monoclinic intermetallic CaMg11Pd (space group No. 12) by r²SCAN → ρλ along the worst axis 14.2 ×10⁻¹⁶ Ω m²
tetragonal silver indium telluride (AgIn5Te8) (space group No. 111) by HSE → calculated bandgap energy 1.10 eV; vs experimental value: band gap 1.11 eV (optical)
hexagonal scandium ruthenium indium silicide (Sc3RuIn3Si2) (space group No. 189) by r²SCAN → volume per atom 19.5 Å^3/atom
Sn2(BF4)F3 (space group Pnma) by r²SCAN+rVV10 shifted to the HSE06 gap → refractive index at 589 nm for light polarized along a 1.68, b-axis refractive index at 589 nm 1.70, index of refraction for c-polarized light (589 nm) 1.69
tetragonal barium magnesium zinc germanide (Ba2MgZn3Ge4) (space group No. 115) by r²SCAN → DOS at the Fermi level 0.26 per eV per atom
monoclinic hafnium nitride (Hf6N5) (space group No. 12) by r²SCAN → B0 250 GPa
monoclinic intermetallic HfPd8Sn2 (space group No. 12) by r²SCAN → ε2 at 0.5 eV excluding the intraband (Drude) term 95, ε2 at 0.75 eV excluding the intraband (Drude) term 60, ε2 at 1 eV excluding the intraband (Drude) term 38, ε2 at 1.25 eV excluding the intraband (Drude) term 23, ε2 at 1.5 eV excluding the intraband (Drude) term 20, ε2 at 2 eV excluding the intraband (Drude) term 20
orthorhombic yttrium palladium germanide (YPdGe3) (space group No. 65) by r²SCAN → minimum Pd–Ge interatomic distance 2.40 Å, closest Ge–Ge contact distance 2.45 Å, minimum Y–Ge interatomic distance 3.18 Å
tetragonal intermetallic Ti4MnIr (space group No. 123) by r²SCAN → volume per atom 15.0 Å^3/atom
NaCuC2 (space group P4/mmm) by r²SCAN → ΔE_hull 283 meV per atom, cohesive energy 4.77 eV atom⁻¹, density 2.69 g/cm^3
triclinic C19H14FN3O3 (space group No. 2) by r²SCAN+rVV10 → ⟨q_Bader⟩(C) 0.21 e, ⟨q_Bader⟩(H) 0.10 e, ⟨q_Bader⟩(O) -0.78 e, ⟨q_Bader⟩(N) -0.80 e, ⟨q_Bader⟩(F) -0.70 e
triclinic C18H13NO4 (space group No. 2) by r²SCAN+rVV10 → 2p orbital population per C atom (occupied states) 2.7, mean energy of the filled carbon 2p states measured from the valence band edge -5.05 eV, 1s orbital population per H atom (occupied states) 0.7, mean energy of the filled hydrogen 1s states measured from the valence band edge -5.88 eV, 2p orbital population per O atom (occupied states) 4.5, mean energy of the filled oxygen 2p states measured from the valence band edge -4.47 eV